At the r²SCAN level, PtNi2(100) (C2/m, #12) (11.6 Å thick) shows a work function of 4.58 eV.
At the DFT-LDA level, a (110) thin film of AuAg8 (≈12-Å-thick layer, film plane {100} in the underlying cubic frame, outermost Ag exchanged for In) shows a work function of 4.13 eV.
At the GGA-PBEsol level, a (100) thin film of TiPd (with a thickness of about 11 Å) shows a D(E) averaged from about 0.2 eV below to about 0.2 eV above EF of 1.387 states/eV per atom.
According to PET-OMat-S (machine-learned potential), Sc4Ir3RhPt4Zn4 (P-43m, #215) has a mean atomic volume of 15.7 Å3/atom.
At the r²SCAN level, the (10-11) surface of CaSnO3 (R-3) (4.5 Å film) shows a VBM depth below vacuum of 4.83 eV. In the lab, CaSnO3 (Pnma) shows an ionisation energy of 8.305 eV (film, 12 nm, in situ UPS).
According to HSE, Ga5P2AsSb2(100) (Imm2, #44) (8.1 Å thick) has a calculated direct band gap of 1.200 eV.
At the GGA-PBEsol level, Ca-site Ag (8-fold site) in Ca4IrO6 (R-3c, #167) (1 out of 16) shows a total spin moment per cell of 5 μ_B and a max. atomic spin moment ms of 0.579 μ_B.
According to rev-vdW-DF2, Mo-site In in TaMoN (P4/nmm, #129) (1 out of 8) (remark: doubtful: it includes the strain energy of another functional's geometry) has a substitutional energy of 2.77 eV.
According to r²SCAN, inverse trirutile WV2O6(001) (12.9 Å thick) has a net spin moment of 0.41 μB/atom.
At the r²SCAN+SOC level, a neutral Au vacancy in LaAu2Zn2 (I4/mmm) (25-atom cell) shows a D(E) averaged from about 0.4 eV below to about 0.4 eV above EF of 0.539 states/eV per atom.
At the GGA-PBEsol level, CrFe5Ni6(100) (C2/m, #12) (12.1 Å thick) (remark: doubtful) shows a calculated Eg of 0.00 eV.
According to r²SCAN, Rh5Zn4Si(110) (P4/mmm, #123) (8.3 Å thick) has a work function of 4.80 eV.
According to GGA-PBEsol, a (110) thin film of CuAl5 (roughly 9 Å in thickness, corresponding to a {111} face of the cubic parent) has a work function of 3.94 eV.
At the r²SCAN level, Ta4InSnC2 (Amm2, #38) shows a lattice parameter a of 14.10 Å, a lattice parameter b of 3.195 Å, a c-axis length of 5.533 Å, a crystal density of 13.07 g/cm^3, a mean nearest-neighbor separation of 2.386 Å and an average distance between Sn and its 12 nearest neighbours of 3.079 Å.
At the AM05 level, TiPd2 (C2/m, #12) shows a D(E) averaged from about 0.4 eV below to about 0.4 eV above EF of 0.647 states/eV per atom.
At the GGA-PBEsol level, a neutral N vacancy (site 4 of 8) in Y3Sc2In3N8 (Cm, #8) (32 atoms per supercell) shows a calculated largest energy gap near the Fermi level of 0.381 eV and a calculated E_gap (HOMO-LUMO) of 0.000 eV.